Q: What does r2SCAN meta-GGA give for MnNiAs2 (Pmn21)?
A: The V/N is 15.5 Å³/atom.

Q: What does r2SCAN meta-GGA give for NaCd2GaF8 (Cmmm)?
A: The V/N is 13.8 Å³/atom.

Q: What does r2SCAN meta-GGA give for Zr2IrIn (P4/mmm)?
A: The V/N is 19.9 Å³/atom.

Task: estimate the r2SCAN meta-GGA result for Pt6AgZn (P4/mmm).
Answer: V/N 15.2 Å³/atom

Task: estimate the r2SCAN meta-GGA result for Sc2MgAu4Zn (R-3m).
Answer: V/N 17.9 Å³/atom

Task: estimate the r2SCAN meta-GGA result for Ti4NbIr5 (P4/mmm).
Answer: V/N 15.1 Å³/atom

Q: What does r2SCAN meta-GGA give for Zr5Ge2Te2 (Cmce)?
A: The V/N is 21.4 Å³/atom.

Task: estimate the r2SCAN meta-GGA result for HfCuAu4 (C2/m).
Answer: V/N 17.1 Å³/atom

Task: estimate the r2SCAN meta-GGA result for CaRh4Si3 (P4/mmm).
Answer: V/N 15.7 Å³/atom

Q: What does r2SCAN meta-GGA give for Zr4NbAl3 (I4/mcm)?
A: The V/N is 19.9 Å³/atom.

Q: What does r2SCAN meta-GGA give for ScZr2Fe (Imm2)?
A: The V/N is 19.8 Å³/atom.

Task: estimate the r2SCAN meta-GGA result for Ta3MnFe8 (R3m).
Answer: V/N 13.2 Å³/atom

Q: What does r2SCAN+U give for Li3Fe2GaO6 (P-3m1)?
A: The V/N is 9.0 Å³/atom.

Task: estimate the r2SCAN+rVV10 result for Cs2Te5 (Cmcm).
Answer: V/N 41.7 Å³/atom

Q: What does r2SCAN meta-GGA give for ScPd7As2 (I4/mmm)?
A: The V/N is 16.3 Å³/atom.

Task: estimate the r2SCAN meta-GGA result for Ba2Zn2As2O (P6_3/mmc).
Answer: V/N 23.3 Å³/atom

Task: estimate the r2SCAN+rVV10 result for K2NaGaBr4 (P2/m).
Answer: V/N 31.4 Å³/atom

Task: estimate the r2SCAN+rVV10 result for TlBaUSe4 (I4mm).
Answer: V/N 33.7 Å³/atom

Q: What does r2SCAN meta-GGA give for Fe5IrSi2 (P-4m2)?
A: The V/N is 11.7 Å³/atom.

Q: What does r2SCAN+rVV10 give for Ba12PdAu5 (C2/m)?
A: The V/N is 47.4 Å³/atom.

Q: What does r2SCAN+rVV10 give for GdPSe2S2 (P-1)?
A: The V/N is 25.0 Å³/atom.

Q: What does r2SCAN meta-GGA give for NdNi4B (P6/mmm)?
A: The V/N is 12.6 Å³/atom.
In the lab, it shows a volume of 12.74 Å³/atom (diffraction).

Q: What does r2SCAN+rVV10 give for Na2Sc2NpSe6 (C2/m)?
A: The V/N is 25.5 Å³/atom.

Task: estimate the r2SCAN meta-GGA result for KSi2O3N (P6322).
Answer: V/N 13.8 Å³/atom